Task: estimate the r2SCAN+rVV10 result for AlGaTeS (No. 156) (biaxially strained by -0.8% in the (0001) plane).
Answer: energy relative to the unstrained cell 1.247 meV/atom and mean in-plane stress, positive in tension -0.949 GPa

Task: estimate the HSE06 hybrid DFT result for Ga2CaS2Se2 (No. 66).
Answer: density 3.979 g/cm³, mean distance to the nearest neighbour 2.432 Å, lattice constant a 6.165 Å, lattice constant b 10.35 Å, lattice constant c 10.51 Å and mean distance from the Ca site to its 8 nearest neighbours 3.102 Å

Task: estimate the r2SCAN0 result for wurtzite CdSe (P63mc) (-0.5% biaxial strain in the (0001) plane).
Answer: calculated smallest direct gap 2.611 eV
In the lab, unstrained CdSe (P63mc) shows a band gap of 1.74 eV (300 K).

Task: estimate the sX-LDA result for GaCu4Y (No. 65).
Answer: density of states within about 0.2 eV of the Fermi level 0.341 states/eV per atom

Task: estimate the r2SCAN meta-GGA result for Sn3Si2Ge2C3 (No. 8).
Answer: density of states within about 0.4 eV of the Fermi level 0.173 states/eV per atom and highest zone-centre vibration of the computed cell 739.6 cm⁻¹

Task: estimate the evGW@r2SCAN result for Ba4Te3O (No. 221).
Answer: calculated band gap 1.71 eV

Q: What does DFT-LDA give for Au2Cd (Immm)?
A: The volume is 17.3 Å³/atom.

Task: estimate the DFT (PBEsol) result for AlIrMo (No. 74).
Answer: energy of formation -0.35 eV/atom

Task: estimate the r2SCAN+D3(BJ) result for nickel(II) telluride (No. 166) (-2% axial strain in the [1-100] direction).
Answer: volume 20.7 Å³/atom
Measurements on unstrained NiTe (P63/mmc) find a volume of 18.45 Å³/atom (diffraction).

Q: What does HSE12s give for MgCa (No. 221)?
A: The volume is 32.0 Å³/atom.

Task: estimate the DFT (PBEsol) result for ZnAgLaSb2 (No. 156).
Answer: volume 26.0 Å³/atom

Q: What does PET-OMat-S (machine-learned potential) give for Cu2YBiO6 (R3) (remark: without LO-TO splitting)?
A: The top optical phonon is 507 cm-1.